Calculated properties

Formula & Symmetry & System & Functional & Remark & Result & experiment \\
\hline
K2 Na2 Se1 Te1 & P4mm, #99 & - & DFT (r2SCAN) & - & calculated largest spacing between adjacent energy levels near the Fermi level 2.498 eV; calculated energy separation between the highest filled and lowest empty states 2.498 eV & - \\
Cd3Hg2S4Se & F222 & Zn substituting for Cd (site 2 of 2), 1 in 9 & hybrid DFT (HSE06) & - & calculated largest spacing between adjacent energy levels near the Fermi level 1.029 eV; calculated energy separation between the highest filled and lowest empty states 1.029 eV & - \\
Cd2 Hg1 Mg1 S4 & Pm, #6 & - & r²SCAN-L & - & calculated largest spacing between adjacent energy levels near the Fermi level 1.328 eV; calculated energy separation between the highest filled and lowest empty states 1.328 eV & - \\
wurtzite ZnSe & - & Bi atom occupying a Se lattice site, 1 in 18 & hybrid DFT (HSE06) & - & calculated largest spacing between adjacent energy levels near the Fermi level 0.988 eV; M_tot per cell 1 Bohr magnetons; maximum spin magnetic moment on a single atom 0.295 Bohr magnetons & undoped ZnSe (wurtzite, P63mc): band gap = 2.8 eV (0 K, direct) \\
chalcopyrite AgGaSe2 & - & Cu atom occupying a Ga lattice site, 1 in 8 & HISS & doubtful & calculated largest spacing between adjacent energy levels near the Fermi level 1.689 eV; M_tot per cell 0.250 Bohr magnetons; maximum spin magnetic moment on a single atom 0.060 Bohr magnetons & undoped AgGaSe2 (I-42d): band gap = 1.8 eV (powder, optical band gap) \\
ZrV2O7 & Pa-3 & La substituting for Zr, 1 in 4 & r²SCAN+rVV10 & - & calculated largest spacing between adjacent energy levels near the Fermi level 2.982 eV; calculated energy separation between the highest filled and lowest empty states 0.000 eV & undoped ZrV2O7 (Pa-3): optical gap = 2.05 eV (ceramic, 298 K, UV-vis absorption) \\
Al2 Ga3 N8 Sc3 & P-4, #81 & neutral Ga-on-Sc antisite defect (site 2 of 2), 32-atom cell & sX-LDA & - & calculated largest spacing between adjacent energy levels near the Fermi level 3.783 eV; calculated energy separation between the highest filled and lowest empty states 3.783 eV & - \\
ordered ZnS0.75Se0.25 & P6_3mc, #186 & As atom occupying a Se lattice site, 1 in 6 & hybrid DFT (HSE06) & - & calculated largest spacing between adjacent energy levels near the Fermi level 2.032 eV; calculated energy separation between the highest filled and lowest empty states 0.000 eV & - \\